ISY in Pmmn, orthorhombic; r2SCAN+D4; electron DOS mass 3.53 m_e; smallest vertical gap to the next band up among states near the conduction band edge 0.03 eV; m*_e along the lightest axis 1.06 m_e; largest principal value of the conduction-band effective mass tensor 3.64 m_e; CB to CB+1 separation ΔE at the CBM k-point 0.14 eV; hole DOS mass 2.07 m_e
Br3Cl3CuNb in R3, rhombohedral; HSE06; calculated band gap E_g 1.5 eV
Ba3Al2As4 in Pnma; a learned potential, harmonic, on a structure that the potential relaxed and DFT didn't; frequency of the softest zone-centre optic mode with a machine-learning interatomic potential (negative when imaginary) 42 cm^-1; ML-potential frequency of the top Gamma-point phonon excluding the LO shift 378 cm^-1; lowest vibrational wavenumber among modes that double the unit cell (machine-learned force field, negative when imaginary) 28 cm^-1; MLIP minimum phonon frequency ω_min (negative if imaginary, otherwise 0) 0 cm^-1; MLIP maximum phonon frequency 380 cm^-1; average phonon frequency from a machine-learning interatomic potential 152 cm^-1
I2Te2Th in P-1, triclinic; HSE06; calculated band gap E_g 1.9 eV
F6InNb in R-3, rhombohedral; r2SCAN+rVV10; net spin moment 0.0 Bohr magnetons per atom
HfN2Th in R-3m, rhombohedral; r2SCAN, for the best-conducting or the mean polarisation (remark: above a zero of ε1 at 0.70 eV that is too damped to count); lowest plasmon resonance energy (max-conductivity or avg. polarization) 2.76 eV
AsNi3Tl in P-6m2, hexagonal; a learned potential, quasi-harmonic to first order, on a structure that the potential relaxed and DFT didn't; orientationally averaged coefficient of linear thermal expansion α at 300 K from a machine-learned interatomic potential 16.7 ppm/K; average Grüneisen parameter at 300 K from a machine-learning potential 2.47; thermal pressure coefficient αK_T at 300 K (MLIP) 6.72 MPa/K; α_a(300 K) from a machine-learned interatomic potential 14.1 ppm/K; α_b (300 K, MLIP) 14.1 ppm/K; thermal expansion coefficient along the c axis at 300 K from a machine-learned potential 22.0 ppm/K
H3LiO5S in P1, triclinic; a learned potential, harmonic, on a structure that the potential relaxed and DFT didn't; frequency of the softest zone-centre optic mode with a machine-learning interatomic potential (negative when imaginary) 91 cm^-1; ML-potential frequency of the top Gamma-point phonon excluding the LO shift 3078 cm^-1; lowest vibrational wavenumber among modes that double the unit cell (machine-learned force field, negative when imaginary) 48 cm^-1; MLIP minimum phonon frequency ω_min (negative if imaginary, otherwise 0) 0 cm^-1; MLIP maximum phonon frequency 3123 cm^-1; average phonon frequency from a machine-learning interatomic potential 866 cm^-1
LiN6Na in P-4, tetragonal; r2SCAN; V/N 13 Å^3/atom
chalcopyrite zinc tin arsenide; r2SCAN; V/N 25 Å^3/atom; vs observed: volume = 25.04 Å³/atom (diffraction)
ClN3Sr in P21/m, monoclinic; r2SCAN+rVV10; calculated density 3.30 g/cm³; formation energy with respect to competing phases 13 meV atom⁻¹; cohesive energy (E_coh) 4.63 eV per atom
GaO8Sn2Ta in P2, monoclinic; r2SCAN, averaged at 300 K; avg. m_h* 5.10 m_e